Computed values

Ca2MgPAs in Cmc21, +1.6% biaxial strain in the (010) plane by HSE06 hybrid DFT => computed minimum vertical band gap 2.240 eV
rock-salt MgSe by r2SCAN meta-GGA => computed minimum vertical band gap 3.439 eV [experiment: MgSe (zinc blende, F-43m): band gap 4.05 eV (300 K)]
orthorhombic GaAl$_3$P$_2$As$_2$ in Pmm2, under an applied pressure of 4.5 GPa by rVV10 => computed minimum vertical band gap 1.385 eV
monoclinic LuScTa$_2$O$_8$ in C2, keeping the YLuTa$_2$O$_8$ lattice by HSE06 hybrid DFT => computed minimum vertical band gap 5.601 eV
monoclinic Pb$_5$ZnS$_5$Te in Cm by r²SCAN0 => computed minimum vertical band gap 2.409 eV
MgTe in R3m, +1% biaxial strain in the (0001) plane by HSE06 hybrid DFT => computed minimum vertical band gap 3.142 eV [experiment: unstrained MgTe (F-43m): band gap 3.67 eV (2 K)]
rhombohedral NaSrSeCl in R3m by HSE06 hybrid DFT => computed minimum vertical band gap 3.666 eV
cubic rubidium hexabromoplatinate in Fm-3m, cubic, in the Rb2PtCl6 lattice by HSE06 hybrid DFT => computed minimum vertical band gap 2.049 eV
tetragonal Cd$_5$S$_3$Te$_2$ in I-4m2 by LAK => computed minimum vertical band gap 1.151 eV
gamma-Sr$_2$GeSe$_4$, ε$_{biax}$ = -1.5% in the (001) plane by HSE06 hybrid DFT => computed minimum vertical band gap 2.646 eV [experiment: unstrained Sr2GeSe4 (Ama2): band gap 2.0 eV (optical)]
tetragonal B$_2$PAs in I-42d, ε$_{biax}$ = -0.8% in the (100) plane by HSE06 hybrid DFT => computed minimum vertical band gap 1.974 eV
tetragonal ZrSiO$_4$ in I4$_1$/amd, ε$_{biax}$ = +1.5% in the (110) plane by GGA-PBEsol => computed minimum vertical band gap 4.902 eV
orthorhombic BAl$_4$As$_4$Sb in Imm2 by HSE06 hybrid DFT => computed minimum vertical band gap 1.156 eV
trigonal GaAl$_2$P$_2$As in P3m1, ε$_{biax}$ = +1.5% in the (0001) plane by M06-SX => computed minimum vertical band gap 2.356 eV
tetragonal Cs$_2$Ba$_2$AsSb in P4mm, under an applied pressure of 0.5 GPa by r2SCAN meta-GGA => computed minimum vertical band gap 1.415 eV
trigonal CaBeSbH in P3m1 by r²SCAN0 => computed minimum vertical band gap 3.325 eV
triclinic PbBiVO$_5$ in P-1, under an applied pressure of 7.5 GPa by r2SCAN meta-GGA => computed minimum vertical band gap 3.069 eV
InGa3Te2S2 in P3m1, +2.25% shear strain between [1-100] and [11-20] by r²SCAN+D3(BJ) => computed minimum vertical band gap 0.201 eV
hexagonal CaO in P6$_3$mc by r2SCAN meta-GGA => computed minimum vertical band gap 4.234 eV [experiment: CaO (NaCl structure, Fm-3m): smallest direct gap 6.88 eV (2 K, at X)]
trigonal Cd$_4$Zn$_2$Se$_5$Te in P3m1, under an applied pressure of 0.5 GPa by GW (G0W0 from r²SCAN) => computed minimum vertical band gap 0.924 eV
monoclinic Rb$_2$Li$_2$GeO$_4$ in C2/m, keeping the Rb$_2$Li$_2$PbO$_4$ lattice by HSE06 hybrid DFT => computed minimum vertical band gap 3.437 eV
rhombohedral Ga$_2$PSb in R3m by HSE06 hybrid DFT => computed minimum vertical band gap 0.188 eV
tetragonal In$_3$Ga$_2$As$_5$ in I-4m2 by HSE06 hybrid DFT => computed minimum vertical band gap 0.571 eV
trigonal Cd$_4$Sn$_2$SeTe$_5$ in P3m1, keeping the Pb$_4$Sn$_2$SeTe$_5$ lattice by HSE06 hybrid DFT => computed minimum vertical band gap 1.216 eV